| Formula | Symmetry | System | Method | Remark | Result | measured |
|---|---|---|---|---|---|---|
| BaSrZr2O6 | Imm2 | [001] axis strained uniaxially by +2.4% | rigid-ion Morse (force field) | - | V/N 14.7 Å³/atom | - |
| Ge2PBr | - | 2D sheet, isotropic in-plane strain of +1% | HSEsol | - | calculated minimum direct band gap 1.678 eV | - |
| Ca2Mg4AsBi3 | Cm | - | MACE-MPA-0 (machine-learned potential) | - | Hill-averaged shear modulus G_H 22.01 GPa; Young's modulus (Voigt–Reuss–Hill average) 55.24 GPa | - |
| Li3LaPSb | P3m1 | on the lattice of Li3LaPAs | HSE06 hybrid DFT | - | calculated minimum direct band gap 1.154 eV | - |
| molybdenum | - | - | DFT (PBEsol) | - | bulk modulus B_0 286 GPa | bulk modulus = 272.5 GPa (300 K) |
| Ni9Ga3C | P4/mmm | (001) in-plane biaxial strain of +1.5% | DFT (PBE) | doubtful: the average over energy may be far from the value at the Fermi level itself, and can even change the other way | DOS near E_F (about ±0.4 eV) 0.692 states/eV per atom | - |
| Si3Sn | P-4m2 | - | DFT (PBE) | - | V/N 23.9 Å³/atom | - |
| Cs2LiVS4 | Fddd | [010] axis strained uniaxially by +1.2% | MACE-MPA-0 (machine-learned potential) | - | strain-induced change in total energy 0.268 meV atom⁻¹; tension-positive uniaxial stress 0.217 GPa | - |
| InGaN2 | Cm | [001] axis strained by +1%, remaining dimensions unchanged | SevenNet-l3i5 (machine-learned potential) | - | strain-induced change in total energy 0.999 meV atom⁻¹; tension-positive uniaxial stress 2.306 GPa | - |
| Mo3Fe3SnGe | Pm | - | DFT (PBE) | - | magnetic moment 0.81 μB/atom | - |
| Zn2SSe | P3m1 | at 1 GPa | Stillinger-Weber (force field) | - | wavenumber of the lowest-lying optical phonon at the Brillouin zone centre (negative if imaginary) 57.42 cm^-1 | - |
| wurtzite copper(I) iodide | - | - | DFT (PBE) | doubtful | ε_∞ (isotropic average) 6.180 | CuI (F-43m): electronic permittivity = 4.84 |
| HfZrSi2O8 | I-4m2 | - | mBJ | - | directionally averaged hole effective mass (harmonic mean) 2.946 m0 | - |
| CsInCl4 | P42/nmc | at 2 GPa | DFT (PBEsol) | - | conduction-band effective mass 0.51 m0 | - |
| Hf3CoPd2Ge3 | Amm2 | [010]–[100] shear strain: +0.75% | DFT (PBE) | - | DOS near E_F (about ±0.2 eV) 0.591 states/eV per atom; strain-induced change in total energy 0.261 meV atom⁻¹; shearing stress (τ) 0.674 GPa | - |
| MnFe2Ni | P4/mmm | +1% uniaxial strain along [001] | MEAM (force field) | - | strain-induced change in total energy 0.300 meV atom⁻¹; tension-positive uniaxial stress 0.830 GPa | - |